Relaxed structures from a DFT study of Na on Mg's site in MgO (Fm-3m)

They can include metastable forms and reference structures, such as a clean host or a free molecule. Learned potentials proposed many of the starting structures, and made any amorphous part.

A periodic cell (Mg38NaO39, charge +1, net moment 2 μB), relaxed in DD-RSH-CAM:
78
Lattice="-6.306 4.204 6.306 -6.306 -6.306 4.204 6.306 4.204 6.306" pbc="T T T"
O -2.095 -2.092 2.085
Mg -2.203 0.002 2.077
O 0.001 -0.001 2.142
Mg -4.203 -4.213 4.2
O -4.184 -2.09 4.198
Mg -2.113 -2.099 4.17
Mg -4.196 -0.006 4.211
O -2.063 -0.002 4.181
O -4.207 2.107 4.204
Mg -2.091 2.088 4.198
O 0.001 2.07 4.185
Mg 2.093 2.088 4.198
Mg 0.002 0.02 4.359
O -4.207 -4.211 6.298
Mg -6.305 -4.105 6.283
O -6.305 -2.084 6.304
Mg -4.199 -2.098 6.288
O -2.068 -2.104 6.316
Mg -6.305 -0.024 6.306
O -4.183 -0.014 6.301
Mg -2.112 -0.005 6.328
O -6.304 2.001 6.299
Mg -4.203 2.108 6.301
O -2.076 2.083 6.303
Mg 0.002 2.12 6.316
O 2.08 2.083 6.303
Na -6.305 4.202 6.308
O 0.001 4.199 6.301
O 0 -0.039 6.351
O -8.383 -2.112 8.388
Mg -6.305 -2.101 8.399
O -4.226 -2.112 8.389
Mg -2.201 -2.109 8.425
Mg -8.405 -0.002 8.402
O -6.305 -0.019 8.412
Mg -4.204 -0.002 8.402
O -2.095 -0.013 8.414
Mg 0.001 0.091 8.436
Mg -6.304 2.008 8.373
O -4.208 2.113 8.391
Mg -2.1 2.101 8.405
O 0.002 2.117 8.396
Mg 2.103 2.101 8.405
Mg -4.101 4.207 8.382
O -2.074 4.209 8.417
Mg 0.001 4.2 8.407
O 2.077 4.209 8.417
O -10.403 -2.103 10.506
Mg -8.378 -2.103 10.505
Mg -4.232 -2.104 10.506
O -2.208 -2.102 10.507
O -8.382 0.017 10.503
Mg -6.304 -0.026 10.491
O -4.226 0.017 10.503
Mg -2.098 -0.008 10.507
O 0.002 0.098 10.511
O -6.305 2.139 10.457
Mg -4.192 2.105 10.476
O -2.12 2.114 10.503
Mg 0 2.124 10.502
O -4.239 4.202 10.486
Mg -2.106 4.198 10.517
O 0.002 4.186 10.502
Mg 0 6.206 10.526
O -2.098 6.31 10.51
Mg -6.303 2.08 12.448
Mg -8.397 0.008 12.608
O -6.305 0.028 12.62
Mg -4.213 0.008 12.608
O -2.097 -0.008 12.604
O -4.235 2.099 12.622
Mg -2.104 2.106 12.593
Mg -4.193 4.199 12.633
O -2.122 4.19 12.608
Mg -2.099 6.313 12.607
O -6.305 2.099 14.664
Mg -4.102 2.096 14.732
O -4.208 4.191 14.719
